We ran LAK on TiTa2Co9 in P4/mmm (at 2.5 GPa) and found that its mean atomic volume is 11.9 Å³ per atom.
When tetragonal V8NiAg2Cu in P4/mmm, tetragonal is calculated with PBE, the mean atomic volume is 13.8 Å³ per atom.
When cubic NiHg4 in Im-3m, cubic (pressure: 6 GPa) is calculated with r2SCAN, the mean atomic volume is 21.1 Å³ per atom.
When TaW6 in C2/m (-2.4% biaxial strain in the (001) plane) is calculated with CHGNet 0.3.0 (machine-learned potential), the mean atomic volume is 16.2 Å³ per atom.
When monoclinic CoMnBO4 in P21/c, monoclinic is calculated with PBE+U, the mean atomic volume is 10.1 Å³ per atom.
We ran MACE-MPA-0 (machine-learned potential) on C15 Laves phase BaPd2 in Fd-3m, cubic and found that its mean atomic volume is 22.6 Å³ per atom.
When hexagonal hafnium diselenide in P63/mmc, hexagonal is calculated with rev-vdW-DF2, the mean atomic volume is 25.3 Å³ per atom.
When ZrO2 in P42/nmc (+1.5% biaxial strain in the (110) plane) is calculated with PET-OMat-S (machine-learned potential), the mean atomic volume is 11.8 Å³ per atom. In the lab, unstrained ZrO2 (P42/nmc) shows a volume of 11.16 Å³/atom (diffraction).